Calculated properties

With PET-OMAD-S (machine-learned potential), we obtain for NbAs [I4₁md] an elastic constant C44 of 76.59 GPa, a Poisson's ratio (Hill average) of 0.291, a longitudinal speed of sound in a polycrystal of 5.617 km/s, a transverse speed of sound in a polycrystal of 3.052 km/s and an elastic Debye temperature of 392.7 K. When NbAs (I41md) is measured, the Debye temperature is 450 K (Weyl semimetal phase, single crystal, calorimetric, thermal relaxation calorimetry).